lutetium scandium hafnium nitride Lu5ScHf2N8 in Immm | r2SCAN meta-GGA | density 11.47 g/cm³ | mean distance to the nearest neighbour 2.294 Å | lattice constant a 6.572 Å | lattice constant b 6.587 Å | lattice constant c 9.291 Å | mean distance from Sc to its 6 nearest neighbours 2.367 Å
Pb8Cd2TeS3Se6 in Pm | GGA-PBEsol | density 8.014 g/cm³ | mean distance to the nearest neighbour 2.937 Å | lattice constant a 7.313 Å | lattice constant b 4.236 Å | lattice constant c 17.43 Å | β of the conventional cell 98.13 °
Sr2BiSbO6 in R3 | GGA-PBEsol | density 6.445 g/cm³ | mean distance to the nearest neighbour 2.139 Å | lattice constant a 5.877 Å | lattice constant c 15.56 Å | mean distance from Bi to its 6 nearest neighbours 2.393 Å | mean distance from Sb to its 6 nearest neighbours 2.018 Å
Co4Pd5Ni4 in I4/m | GGA-PBEsol | density 10.54 g/cm³ | mean distance to the nearest neighbour 2.477 Å | lattice constant a 9.344 Å | lattice constant c 3.619 Å | mean distance from Pd to its 12 nearest neighbours 2.617 Å
K2FeNiCl6 in C2 | GGA-PBEsol | density 2.567 g/cm³ | mean distance to the nearest neighbour 2.387 Å | lattice constant b 8.997 Å | lattice constant c 4.991 Å | β of the conventional cell 92.90 ° | mean distance from Fe to its 4 nearest neighbours 2.223 Å
zirconium titanium silicide Zr5TiSi4 in P4/m | r2SCAN meta-GGA | density 5.620 g/cm³ | mean distance to the nearest neighbour 2.623 Å | lattice constant a 6.988 Å | lattice constant c 3.729 Å | mean distance from Ti to its 4 nearest neighbours 2.743 Å | mean distance from Zr to its 4 nearest neighbours 2.768 Å
Ag8Si3GeS12 in P1 | r2SCAN meta-GGA | density 4.496 g/cm³ | mean distance to the nearest neighbour 2.273 Å | lattice constant a 6.645 Å | lattice constant b 6.664 Å | lattice constant c 11.72 Å | mean distance from Si to its 4 nearest neighbours 2.138 Å
HfZrMoO6 in Cm | r2SCAN meta-GGA | density 7.623 g/cm³ | mean distance to the nearest neighbour 2.069 Å | lattice constant a 15.47 Å | lattice constant b 3.313 Å | lattice constant c 4.060 Å | β of the conventional cell 104.9 °
copper cadmium gallium sulfide CuCd2GaS4 in I-42m | HSE06 hybrid DFT | density 4.561 g/cm³ | mean distance to the nearest neighbour 2.368 Å | lattice constant a 5.606 Å | lattice constant c 11.27 Å | mean distance from S to its 4 nearest neighbours 2.436 Å
Ca6CoNiMn2O12 in R32 | r2SCAN meta-GGA (remark: not the ground state) | density 4.338 g/cm³ | mean distance to the nearest neighbour 2.044 Å | lattice constant a 9.126 Å | lattice constant c 10.51 Å | mean distance from Co to its 6 nearest neighbours 2.126 Å | mean distance from Ni to its 6 nearest neighbours 2.127 Å
platinum gold boride PtAu3B4 in C222 | r2SCAN meta-GGA | density 12.01 g/cm³ | mean distance to the nearest neighbour 1.949 Å | lattice constant a 5.796 Å | lattice constant b 6.823 Å | lattice constant c 5.799 Å | mean distance from Pt to its 4 nearest neighbours 2.140 Å
Sr-åkermanite (Sr2MgSi2O7) in P-421m | HSE06 hybrid DFT | density 3.660 g/cm³ | mean distance to the nearest neighbour 1.804 Å | lattice constant a 8.024 Å | lattice constant c 5.183 Å | mean distance from Sr to its 8 nearest neighbours 2.674 Å [lab value: a = 8.011, c = 5.164 Å (293 K, diffraction)]
mercury zinc cadmium sulfide HgZn2CdS4 in Pm | GGA-PBEsol | density 5.381 g/cm³ | mean distance to the nearest neighbour 2.372 Å | lattice constant a 6.831 Å | lattice constant b 3.950 Å | lattice constant c 6.925 Å | β of the conventional cell 109.2 °
Sr4Ag2Cu2BiAs3 in Imm2 | r2SCAN meta-GGA | density 6.189 g/cm³ | mean distance to the nearest neighbour 2.817 Å | lattice constant a 4.512 Å | lattice constant b 17.10 Å | lattice constant c 7.837 Å | mean distance from As to its 3 nearest neighbours 2.575 Å
MnV5Co8Ga2 intermetallic in Amm2 | r2SCAN meta-GGA | density 8.067 g/cm³ | mean distance to the nearest neighbour 2.448 Å | lattice constant a 5.754 Å | lattice constant b 5.740 Å | lattice constant c 11.47 Å | mean distance from Mn to its 8 nearest neighbours 2.489 Å
CrTeBr in P-1 | rVV10 | density 5.331 g/cm³ | mean distance to the nearest neighbour 2.673 Å | mean distance from Cr to its 6 nearest neighbours 2.689 Å